Computed values

Calculations on the (11-20) YTlSSe surface (space group P63mc) (t_film = 6.0 Å) with r2SCAN meta-GGA yield an electron affinity of 2.60 eV.
With BEEF-vdW, we obtain for CdHg3STe3 (space group Amm2) an E_f of -0.14 eV/atom.
Calculations on the (100) Zn2TaN3 surface (space group Cmc21) (t_film = 4.9 Å) with HSE06 hybrid DFT yield a calculated E_g^dir of 3.630 eV.
Experimentally, undoped ZrO2 (P21/c) has a band gap of 5.5 eV. With HSE06 hybrid DFT, we obtain for a Na-for-Zr substitution (Na_{Zr}) in monoclinic ZrO2 (space group P21/c) (1-in-8 replacement) a calculated largest energy gap near the Fermi level of 2.934 eV, a calculated energy gap between occupied and unoccupied states of 2.099 eV, a total magnetic moment per cell of 3 μB and a max. atomic spin moment m_s of 0.846 μB.